We ran GGA-PBEsol on SrCa2Zr3N6 (space group C2/m) and found that its formation energy is -1.58 eV per atom.
When KInCl4 (space group I41/a) is calculated with r2SCAN+rVV10, the mean electron effective mass is 0.58 electron masses.
We ran TPSS on PtAgRuTi (space group Pmmm) and found that its volume is 15.0 Å³ per atom.
We ran GGA-PBEsol on lithium zinc orthophosphate (space group I-4) and found that its mean electron effective mass is 0.53 electron masses.
When defect chalcopyrite zinc aluminum telluride is calculated with r²SCAN, the formation energy is -0.58 eV per atom.
We ran r2SCAN+D4 on CdNaAsO₄ (space group I-4) (constrained to the NaZnAsO₄ lattice) and found that its lowest optical phonon at the zone centre (negative if imaginary) is 115.3 cm⁻¹, its mean electronic relative permittivity is 3.034, its long-wavelength refractive index (mean over directions) is 1.742 and its birefringence (extraordinary less ordinary index) is 0.012.
We ran LDA on Ti3Os (space group Immm) and found that its density of states within about 0.2 eV of the Fermi level is 1.075 states/eV per atom and its mean Fermi velocity is 2.918 10⁵ m/s.
When tungstyl chloride (space group Pmc2₁) ((100)-plane biaxial strain: -2%) is calculated with r2SCAN+rVV10, the longest distance from W to its first shell of neighbours is 1.779 Å and the strain normal to the (100) plane is 0.529 %.
We ran HSE on TaCuO₃ (space group R-3c) (remark: without LO-TO splitting) and found that its highest zone-center phonon frequency is 893 cm⁻¹.
We ran PBEsol+SOC on ScTlFr₂Cl₆ (space group Fm-3m) and found that its bulk modulus is 22 GPa.
We ran GGA-PBEsol on Cu₂AuAsTe₄ (space group I-42m) (constrained to the AgCu₂AsTe₄ lattice) and found that its density of states within about 0.2 eV of the Fermi level is 0.359 states/eV per atom.
We ran r2SCAN+SOC on Cu₃SbTe₄ (space group I-42m) (remark: doubtful: it includes the strain energy of another functional's geometry) and found that its formation energy is -0.09 eV per atom.
When CaWO4 (space group I41/a) (+1% uniaxial strain along [001]) is calculated with optB88-vdW, the volume is 13.3 Å³ per atom. When unstrained CaWO4 (I41/a) is measured, the volume is 13.02 Å³/atom (298 K, diffraction).
We ran BEEF-vdW on LuMoO4Cl (space group P-1) and found that its volume is 17.5 Å³ per atom.
We ran rVV10 on Sc₂Ba₂AsP (space group Imma) (remark: doubtful: it includes the strain energy of another functional's geometry) and found that its formation energy is -0.91 eV per atom.
We ran PBEsol+DMFT on ScCo2Sn (space group Fm-3m) (at 5 GPa) and found that its largest lasting moment of a d shell in the paramagnet is 0.462 μB, its largest instantaneous moment of a d shell is 1.419 μB and its mass enhancement of the quasiparticles is 1.977.
When LuYLi₆As₄ (space group C2/m) is calculated with r2SCAN+D3(BJ), the formation energy is -1.18 eV per atom.
We ran GGA-PBEsol on Sn₂Al₃RhY₃ (space group P-62m) and found that its volume is 21.2 Å³ per atom.
When AuCs₂P (space group Cmcm) is calculated with LDA, the formation energy is -0.53 eV per atom.
When La2FeSn (space group R3m) is calculated with HSE (remark: not the ground state; doubtful: it relaxed to a cell whose proportions differ from the given one's by over 8%), the computed band gap is 0.00 eV.
When Pt₂RhRu (space group P4/mmm) is calculated with PET-OMAD-S (machine-learned potential), the formation energy is 0.04 eV per atom.
When dilithium carbonate (space group P6₃/mcm) is calculated with HSE, the volume is 8.1 Å³ per atom. Experiment gives Li2CO3 (C2/c) a volume of 9.74 Å³/atom (diffraction).
When AlNaAsH (space group P6₃mc) (uniaxial [11-20] strain of +2%) is calculated with GW (G0W0 from r2SCAN), the computed band gap is 3.01 eV.
We ran LDA on Co₂LaMgP₂ (space group P-3m1) and found that its density of states within about 0.2 eV of the Fermi level is 0.570 states/eV per atom.
We ran LDA on Co₃Mo (space group Pm-3m) and found that its net magnetic moment is 0.16 μB per atom.
We ran GGA-PBEsol on TlNaO₂ (space group R3m) and found that its mean electron effective mass is 0.23 electron masses.
When vanadium digermanide (space group I4/mmm) (under +5.4% shear between [001] and [110]) is calculated with GGA-PBEsol, the lowest optical phonon at the zone centre (negative if imaginary) is 171.6 cm⁻¹.
We ran GGA-PBEsol on ordered Mg₀.₅Hg₀.₅Se (space group R-3m) (remark: without LO-TO splitting) and found that its highest zone-center phonon frequency is 249 cm⁻¹.
We ran HSE06+BSE on Zn₂MgS₃ (space group R3m) (constrained to the CdZn₂S₃ lattice) and found that its refractive index at 589 nm with excitons is 2.439.
We ran r²SCAN on AlPt2In (space group Cmcm) and found that its density of states within about 0.2 eV of the Fermi level is 0.240 states/eV per atom.
We ran HSE on MoZnSrBaO₆ (space group F-43m) and found that its volume is 12.9 Å³ per atom.
When CuAg₂AsO₄ (space group I-4) is calculated with GGA-PBEsol, the volume is 13.8 Å³ per atom.